Q: What does PBEsol give for khatyrkite (Al₂Cu)?
A: The cell volume per atom is 14 Å³ per atom.
In the lab, it shows a volume of 14.96 Å³/atom (diffraction).

Task: estimate the PET-OMat-S (machine-learned potential) result for ZrNb₂Si₂C₅ (P3m1) (P3m1 site ordering, fraction of unlike pairs = 10%).
Answer: cell volume per atom 13 Å³ per atom

Q: What does PBEsol give for Ni2CuSn4 (R-3m) (+2% biaxial strain in the (0001) plane)?
A: The cell volume per atom is 19 Å³ per atom.

Task: estimate the HSE06 result for CdSiP₂ (I4̄2d) ((001) in-plane biaxial strain of +0.75%).
Answer: cell volume per atom 21 Å³ per atom

Task: estimate the PBEsol result for MgS (P63mc).
Answer: cell volume per atom 23 Å³ per atom
Experiment gives MgS (Fm-3m) a volume of 17.61 Å³/atom (diffraction).

Task: estimate the PBEsol result for Pd₃Pt₃Ge₈ (Pm) (Pm site ordering, fraction of unlike pairs = 75%).
Answer: cell volume per atom 17 Å³ per atom

Q: What does r2SCAN give for Cu3AsSe4 (I-42m) (+0.5% biaxial strain in the (110) plane)?
A: The cell volume per atom is 22 Å³ per atom.

Q: What does mBEEF give for FeB (P6̄m2)?
A: The cell volume per atom is 8 Å³ per atom.
Measurements on FeB (Pnma) find a volume of 8.23 Å³/atom (300 K, diffraction).

Q: What does LDA give for CoAu₃Al₄ (P3̄m1)?
A: The cell volume per atom is 16 Å³ per atom.

Q: What does CHGNet 0.3.0 (machine-learned potential) give for RuMo₃ (P2₁/m) (at 3 GPa) (remark: doubtful: it relaxed to a cell whose proportions differ from the given one's by over 8%)?
A: The cell volume per atom is 15 Å³ per atom.

Task: estimate the PET-MAD-S 1.6 (machine-learned potential) result for MgZn₅S₆ (C222).
Answer: cell volume per atom 20 Å³ per atom

Q: What does TM give for Zr₂HgSn (P4/mmm)?
A: The cell volume per atom is 21 Å³ per atom.